Simulation summary

compound, space group, system, theory, remark, maximum zone-center phonon frequency (no LO-TO splitting) [1/cm], observed
Zr6GaAl5, C2/m, -, PET-OMAD-S (machine-learned potential), without LO-TO splitting, 306, -
rock-salt BaO, #225, under 2 GPa, rigid-ion Morse (force field), without LO-TO splitting, 291, BaO (Fm-3m) at ambient pressure: highest zone-centre phonon 146 cm⁻¹ (infrared TO mode)
monoclinic Ga₄N₇Y₃, #12, -, PET-OMat-S (machine-learned potential), without LO-TO splitting, 669, -
rock-salt AgCl, #225, ε_biax = -3% in the (111) plane, DFT-PBE, without LO-TO splitting, 112, "unstrained AgCl (Fm-3m): highest zone-centre phonon 105 cm⁻¹ (290 K, far-infrared reflection)"